Simulation summary

crystal & symmetry & system & functional & remark & result & experiment \\
\hline
rutile-type silicon(IV) oxide & - & - & PBE & - & calculated E_g (direct) 5.154 eV & optical gap = 8.75 eV (single crystal, 290 K, optical absorption threshold) \\
iridium cobalt nickel silicide (IrCoNiSi6) & Imm2 & neutral Si vacancy (next to 1 Co, 1 Ir, 2 Ni and 6 Si), 36-atom cell, from the pure elements & r²SCAN & doubtful: it includes the strain energy of another functional's geometry & E_form 2.0 eV & - \\
indium gallium aluminum nitride (InGa3Al2N6) & P-4m2 & Hg substituting for In, 1 in 4 & PBE & - & lattice parameter a 3.226 Å; unit cell dimension c 13.90 Å; mean distance between the dopant and its 4 nearest neighbours 2.253 Å; per-atom volume change ΔV/V_0 0.328 % & - \\
ordered Mg0.5Zn0.5Se (11-20) surface & P3m1 & 4.1 Å film & PET-OMAD-S (machine-learned potential) & - & specific surface energy 0.3 J/m² & - \\
GaAlBAs3 & P3m1 & (11-20) surface, 3.8 Å film & HSE06@PBE & - & calculated band-gap energy 2.4 eV & - \\
Ba3BiN & Pm-3m & C substituting for N, 25% C & PBE+D4 & doubtful & maximum site-projected spin moment 0.256 μ_B & - \\
NiAg intermetallic & R-3m & Pt substituting for Ag, 1 in 16 & PBE & - & maximum site-projected spin moment 0.422 μ_B & - \\
indium gallium nitride (InGa2N3) & P6_3mc & neutral N vacancy (next to 1 Ga and 3 In), 36-atom cell, from the pure elements & revPBE+D3 & doubtful: it includes the strain energy of another functional's geometry & E_form 1.4 eV & - \\
ordered In0.25Ga0.25Al0.5N & Pm & Mg substituting for Ga, 1 in 4 & PBE & doubtful: it includes the strain energy of another functional's geometry & substitution energy E_sub 0.9 eV & - \\
ordered Sn0.2Si0.3Ge0.5 & Cm & P substituting for Ge (site 2 of 5), 1 in 15 & BLYP & doubtful: it includes the strain energy of another functional's geometry & substitution energy E_sub 0.4 eV & - \\
GeN4SiSn & Pm & - & HSE06@PBE & - & calculated largest E_g near the Fermi energy 2.841 eV; calculated HOMO-LUMO energy gap ΔE_HL 2.841 eV & - \\
gallium aluminum phosphide (GaAl2P3) & Imm2 & (100) face, 3.9 Å film & BLYP+D3(BJ) & - & IP 5.5 eV & - \\
Ga6SSe2Te3 & - & two-dimensional structure & PBEsol & doubtful & CBM depth below vacuum 3.8 eV & - \\
alpha-divanadium pentoxide (010) surface & - & 11.7 Å film & LDA & - & IP 6.9 eV & - \\
manganese ruthenium phosphide (MnRuP2) & Pmn2_1 & (100) face, 8.9 Å film & PBE & doubtful & work function 4.6 eV & - \\
S5SeSn2Zr & - & two-dimensional structure & rSCAN & - & average electron effective mass 0.69 mₑ & - \\
HfZrTi2Ge4Si4 & C2 & - & r²SCAN & - & density 6.628 g/cm3; average nearest-neighbor distance ⟨d_NN⟩ 2.629 Å; lattice parameter a 8.848 Å; unit-cell parameter b 8.637 Å; unit cell dimension c 5.038 Å; cell angle beta (conventional cell) 90.07 ° & - \\
CdSnAs2 & R-3m & (11-20) surface, 8.0 Å film & LDA & - & specific surface energy 0.7 J/m² & - \\
KNbS2 & P63/mmc & - & PBE & doubtful: it includes the strain energy of another functional's geometry & ΔE_f -1.3 eV/atom & - \\
bismuth(III) oxybromide & - & two-dimensional structure & rSCAN & - & CBM depth below vacuum 4.8 eV & - \\
rock-salt lead monoselenide & Fm-3m & - & SCAN & - & cell volume per atom 29 Å³ per atom & volume = 28.45 Å³/atom (120 K, diffraction) \\
CCaFKO3 & P-6m2 & - & PET-OMAD-S+D3(BJ) (machine-learned potential) & - & cell volume per atom 14 Å³ per atom & volume = 14.34 Å³/atom (295 K, diffraction) \\
Li3BS3 & Pnma & neutral Li vacancy (site 2 of 2), 28-atom cell & r²SCAN+D3(BJ) & - & calculated largest E_g near the Fermi energy 3.167 eV; calculated HOMO-LUMO energy gap ΔE_HL 0.000 eV & - \\
PdPt intermetallic & P4/nmm & (100) face, 6.9 Å film & PBE & - & work function 4.8 eV & - \\